First-principles data

Na2HgSiS4 in I-42m, -4.5% uniaxial strain along [110] by DFT (r2SCAN) -> min. optical phonon freq. at Γ (imag. as negative) 36.76 cm-1
trigonal ordered TlGaS1.5Te0.5 in P3m1, under 0.5 GPa pressure by rVV10 -> atomic volume 27.6 Å³ per atom
YCoNi3Sn in P2/m by DFT (PBEsol) -> ΔEf -0.35 eV atom⁻¹
Mg6CdZnTe8 in P4/mmm by hybrid DFT (HSE06) -> ΔEf -0.80 eV atom⁻¹
hexagonal ordered LaAgSb0.5P0.5 in P-6m2 by DFT (PBEsol) -> min. optical phonon freq. at Γ (imag. as negative) 20.26 cm-1
trigonal ordered MgSe0.5Te0.5 in P3m1, -1.5% isotropic strain within the (0001) plane by BLYP+D3(BJ) -> calculated minimum direct band gap 2.074 eV
tetragonal MgAlIn2 in I-4m2, -3% isotropic strain within the (001) plane by DFT (r2SCAN) (remark: without LO-TO splitting) -> maximum zone-center phonon frequency (no LO-TO splitting) 217 cm-1
Sc2Zr2FeRuCo2 in I4mm, +2.4% biaxial strain in the (001) plane by hybrid DFT (HSE06) -> mean density of states in a window of roughly ±0.2 eV centred on EF 0.274 states/eV per atom, E_strain 19.72 meV per atom, average in-plane normal stress (+ tensile, − compressive) 8.095 GPa
tetragonal ordered CuSn0.5Si0.5S2 in I-42m, same cell size and shape as Cu2CoSiS4 by DFT (LDA) -> mean density of states in a window of roughly ±0.2 eV centred on EF 0.140 states/eV per atom
titanium dioxide(B) by DFT (r2SCAN) -> atomic volume 12.0 Å³ per atom [measured: TiO2 (P42/mnm): volume = 10.41 Å³/atom (diffraction)]
pyrite-type SiN2, -2% strain applied along the [111] axis by r2SCAN+D3(BJ) -> atomic volume 7.1 Å³ per atom
WMo in P21/m by DFT (PBEsol) -> electron-phonon coupling constant λ 0.340, 300 K electron mean free path 14.78 nm
tetragonal ordered Al0.5In0.5N in P-4m2 by DFT (r2SCAN) -> atomic volume 12.8 Å³ per atom
thortveitite-type In2Ge2O7 in C2/m by DFT (PBEsol) -> ΔEf -1.68 eV atom⁻¹
cubic TaNb2 in Fd-3m by hybrid DFT (HSE06) -> calculated VBM–CBM gap 0.00 eV
tetragonal AuGaTe2 in I-42d by DFT (PBEsol) -> atomic volume 29.5 Å³ per atom
cubic perovskite CaNbO3 by MACE-MPA-0 (machine-learned potential) (remark: without LO-TO splitting) -> maximum zone-center phonon frequency (no LO-TO splitting) 587 cm-1
rhombohedral Nb2CuAl3 in R-3m by DFT (PBEsol) -> atomic volume 14.9 Å³ per atom
TiNi2Si in Fm-3m by hybrid DFT (HSE06) -> min. optical phonon freq. at Γ (imag. as negative) 123.5 cm-1
monoclinic Ca5B3O9F in Cm, under uniaxial strain of +1.5% in the [010] direction, other dimensions fixed by DFT (PBEsol) (remark: without LO-TO splitting) -> maximum zone-center phonon frequency (no LO-TO splitting) 1314 cm-1
tetragonal YCuOTe in P4/nmm by DFT (PBEsol) -> second-order elastic constant C33 106.3 GPa, second-order elastic constant C44 24.02 GPa, Poisson's ratio (Hill) 0.317, speed of sound (longitudinal, polycrystalline) 4.367 km s⁻¹, transverse sound velocity vt of the polycrystalline aggregate 2.262 km s⁻¹, θD from the mean sound velocity 287.6 K
Au2AgIn2Sn in P-4m2, -1.5% biaxial strain in the (001) plane by hybrid DFT (HSE06) -> mean density of states in a window of roughly ±0.2 eV centred on EF 0.275 states/eV per atom, average in-plane normal stress (+ tensile, − compressive) -1.020 GPa
rhombohedral TaV2C2 in R-3m by vdW-DF3-opt1 -> atomic volume 11.0 Å³ per atom
hexagonal LiCuS in P63/mmc by DFT (PBEsol) -> atomic volume 14.3 Å³ per atom